Within r²SCAN+rVV10, Sc₆Co₃As₂P (space group C2, #5) is found to have a cell volume per atom of 16.9 Å³/atom.

Within PET-OMat-S (machine-learned potential), CaMg₅Ga₂ (space group C2/m, #12) is found to have a cell volume per atom of 23.2 Å³/atom.

Ti₈Ge₄AlSnPb₂ (space group C2/m, #12) was studied in MACE-MPA-0 (machine-learned potential), where its cell volume per atom equals 18.9 Å³/atom.

Within DFT-r2SCAN, LaCo₂Ga₅ (space group Immm, #71) is found to have a cell volume per atom of 16.8 Å³/atom.

Y3Sc3AsS5 (space group Cm) was studied in r²SCAN+SOC, where its cell volume per atom equals 20.0 Å³/atom.

Within DFT-HSE06, LiFeAl2O6 (space group C2/m) (remark: not the ground state) is found to have a cell volume per atom of 10.2 Å³/atom.

Within DFT-r2SCAN, Ti₄SiC₂As (space group P6̄m2, #187) is found to have a cell volume per atom of 13.1 Å³/atom.

Tl₂CSe₂S (space group Cc, #9) was studied in PET-OMat-S (machine-learned potential) (remark: doubtful: it relaxed to a cell whose proportions differ from the given one's by over 8%), where its cell volume per atom equals 30.4 Å³/atom.

Ti₃FeRu₅Si₃ (space group Imm2, #44) was studied in r²SCAN+rVV10, where its cell volume per atom equals 12.9 Å³/atom.

Hf4TiZn5 (space group P4/mmm) was studied in PET-OMat-S+D3(BJ) (machine-learned potential), where its cell volume per atom equals 16.8 Å³/atom.

Within PET-MAD-S 1.6+D3(BJ) (machine-learned potential), Ca4Cu3AgTe4F4 (space group I-42m) is found to have a cell volume per atom of 19.1 Å³/atom.

MnCoPt6Pd2Ni2 (space group Pm) was studied in DFT-r2SCAN, where its cell volume per atom equals 14.2 Å³/atom.

Within DFT-PBEsol, Mo₂Cr (space group P3̄m1, #164) is found to have a cell volume per atom of 14.1 Å³/atom.

Rb₂Hg₄ScAlTe₈ (space group P222, #16) was studied in DFT-r2SCAN, where its cell volume per atom equals 39.1 Å³/atom.

Within DFT-r2SCAN, CoAu₂Zn₅ (space group I4/mmm, #139) is found to have a cell volume per atom of 14.2 Å³/atom.

Within DFT-PBEsol, Cu₂AgAsS₄ (space group C2, #5) is found to have a cell volume per atom of 19.1 Å³/atom.

Within DFT-r2SCAN, TbRh2Ge2 (space group I4/mmm) is found to have a cell volume per atom of 17.5 Å³/atom. When TbRh2Ge2 (I4/mmm) is measured, the volume is 17.43 Å³/atom (diffraction).

Ag₂SiTe₃ (space group Cc, #9) was studied in DFT-HSE06, where its cell volume per atom equals 30.6 Å³/atom.

BaSrMg₂In₆ (space group C222, #21) was studied in r²SCAN+D3(BJ), where its cell volume per atom equals 28.2 Å³/atom.

Within DFT-PBEsol, palladium monosulfide (space group P4₂/mmc, #131) is found to have a cell volume per atom of 18.4 Å³/atom. Measurements on PdS (P42/m) find a volume of 17.07 Å³/atom (diffraction).

ZnCo3Te4O12 (space group P-1) was studied in DFT-HSE06 (remark: not the ground state), where its cell volume per atom equals 12.2 Å³/atom.

WRu₆Al₅ (space group Cmmm, #65) was studied in DFT-r2SCAN, where its cell volume per atom equals 13.5 Å³/atom.

Within PET-OMat-S (machine-learned potential), Fe₅Co₂Ni₅ (space group C2/m, #12) is found to have a cell volume per atom of 11.2 Å³/atom.

Hf3ZrTaS6Se4 (space group Cm) was studied in r²SCAN+D3(BJ), where its cell volume per atom equals 22.9 Å³/atom.

Within DFT-r2SCAN, KLiMnCl₆ (space group P312, #149) is found to have a cell volume per atom of 26.2 Å³/atom.

Within r²SCAN+D4, CdZn₂SeTe₂ (space group I4̄m2, #119) is found to have a cell volume per atom of 28.2 Å³/atom.

TaNb₅Te₈ (space group Pm, #6) was studied in DFT-PBEsol, where its cell volume per atom equals 25.1 Å³/atom.

CaRuGa2 (space group Pnma) was studied in DFT-PBEsol, where its cell volume per atom equals 18.4 Å³/atom.

HfH₂S₂ (space group C2/m, #12) was studied in BEEF-vdW, where its cell volume per atom equals 20.6 Å³/atom.

Sc₆IrO₁₂ (space group R3̄, #148) was studied in DFT-HSE06, where its cell volume per atom equals 11.3 Å³/atom.

Within PET-MAD-S 1.6 (machine-learned potential), CaMgTaN3 (space group P21/m) is found to have a cell volume per atom of 11.7 Å³/atom.

Cu₄In₂SnSb (space group Pm, #6) was studied in GAM, where its cell volume per atom equals 18.9 Å³/atom.